Calculated properties

We ran LDA on Pd9PtFe2 (P4/mmm) and found that its density is 12.64 g/cm³, its mean distance to the nearest neighbour is 2.654 Å, its lattice constant a is 3.814 Å, its lattice constant c is 11.43 Å and its mean distance from the Pd site to its 12 nearest neighbours is 2.696 Å.
When HfZr3O8 (I-42m) is calculated with LDA, the mean electron mass is 0.78 m_e.
We ran PW91 on GaAuOS (P3m1) and found that its density of states within about 0.2 eV of the Fermi level is 0.480 states/eV per atom and its mean Fermi velocity is 2.444 10⁵ m/s.
We ran r²SCAN on Cu2Sc3GaO8 (R-3m) (+1.5% biaxial strain in the (11-20) plane) and found that its net moment is 0.1 μB/atom.
We ran PET-OMAD-S (machine-learned potential) on Ta2WTi (C2/c) and found that its bulk modulus is 178 GPa.
When an ultrathin sheet of MoSSe (uniaxial strain εyy = +2%, y in-plane and ⊥ shortest lattice vector) is calculated with GFN1-xTB (tight binding), the energy relative to the unstrained cell is 2.896 meV/atom and the uniaxial stress, positive in tension is 1.423 N/m.
When Dy3Co6Ga2 (Im-3m) is calculated with PBE, the lattice constant a is 8.867 Å.
In experiments on BP (F-43m), the volume is 11.68 Å³/atom (diffraction). We ran PET-OMat-S+D3(BJ) (machine-learned potential) on BP (R-3m) and found that its volume is 11 Å³/atom.
When a sheet of MoReS2Te2 (-1.2% uniaxial strain along a shortest lattice vector) is calculated with PBE, the density of states within about 0.2 eV of the Fermi level is 0.452 states/eV per atom.
When NiPtCoMn (Imma) (-1% biaxial strain parallel to (001)) is calculated with MACE-MPA-0 (machine-learned potential), the energy relative to the unstrained cell is 3.480 meV/atom and the mean in-plane stress, positive in tension is -4.382 GPa.
We ran PET-MAD-S 1.6 (machine-learned potential) on Hf4ZrN5 (I4/mmm) (-2% biaxial strain in the (001) plane) and found that its energy relative to the unstrained cell is 17.81 meV/atom and its mean in-plane stress, positive in tension is -12.79 GPa.
When AlScN2 (P-3m1) is calculated with TPSS (remark: doubtful: it includes the strain energy of another functional's geometry), the energy of formation is -1.6 eV/atom.
We ran PBEsol on MgCu2-type Al2La and found that its volume is 22 Å³/atom.
When Pt3PdSi4 (Pm) (+1.2% shear strain between [001] and [100]) is calculated with r²SCAN, the computed band gap is 0.0 eV.
We ran PBE+D3(BJ) on WSeS (P-3m1) (+2.4% [1-100] uniaxial strain) and found that its volume is 19 Å³/atom.
When Ge3Si5C4 (Pm) (+1.2% biaxial strain in the (100) plane) is calculated with MACE-MPA-0 (machine-learned potential) (remark: doubtful: it relaxed to a cell whose proportions differ from the given one's by over 8%), the volume is 14 Å³/atom.
When hexagonal TiZnO3 (-1.2% biaxial strain parallel to (11-20)) is calculated with PBEsol, the energy relative to the unstrained cell is 3.048 meV/atom and the mean in-plane stress, positive in tension is -3.576 GPa.
We ran PBE0 on Sr4GeBr4 (P-43m) and found that its computed band gap is 1.3 eV.
Measurements on ZrP (Fm-3m) at ambient pressure find a volume of 18.30 Å³/atom (diffraction). When cubic ZrP (at 2.5 GPa) is calculated with LAK, the volume is 19 Å³/atom.
We ran LDA+U on VWO4 (Cmmm) (spin-polarized, FM) and found that its density of states within about 0.4 eV of the Fermi level is 0.271 states/eV per atom, its spin polarisation near the Fermi level is 64.96 % and its largest spin moment on one atom is 1.963 μB.
We ran r²SCAN+D3(BJ) on GaBNP (P-6m2) and found that its mean electron mass is 0.25 m_e.
Measurements on unstrained WN (P-6m2) find a volume of 10.23 Å³/atom (diffraction). We ran r²SCAN on WN (P63mc) (+2% biaxial strain parallel to (0001)) and found that its volume is 12 Å³/atom.
We ran revPBE on NbTaLiNaO6 (R3) (+3% biaxial strain parallel to (11-20)) and found that its volume is 13 Å³/atom.
We ran PET-MAD-S 1.6 (machine-learned potential) on NbTaN2 (P-6m2) (P-6m2 ordering, 50% unlike pairs) and found that its volume is 11 Å³/atom.